First-principles data

At the PBE+D3(BJ) level, Br4 Ca1 Cd1 (space group P2/m, no. 10) (+3% uniaxial deformation along [001]) (remark: without LO-TO splitting) shows a highest Γ-point phonon frequency of 224 cm-1.
According to r²SCAN, a two-dimensional crystal of Ge2 S5 Sc2 has an average distance from each atom to its closest neighbor of 2.597 Å, a thickness t measured between outermost atomic centres of 12.11 Å, a lattice parameter along the a axis of 3.775 Å and an average Sc-site bond length (6 nearest neighbors) of 2.626 Å.
According to PET-MAD-S 1.6 (machine-learned potential), Bi2 Ge1 S2 Te2 (space group I4̄m2, no. 119) (under an applied pressure of 2 GPa) has a cell volume per atom of 27 Å^3/atom.
According to r²SCAN, orthorhombic FeSe₂ has a lattice parameter along the a axis of 4.782 Å, a b of 5.759 Å, a c lattice constant of 3.583 Å, a volumetric mass density of 7.195 g/cm^3 and an average distance from each atom to its closest neighbor of 2.361 Å. As measured, it has a = 4.801, b = 5.787, c = 3.586 Å (single crystal, on the paper's own axes) and a density of 7.12 g/cm³ (marcasite, X-ray diffraction).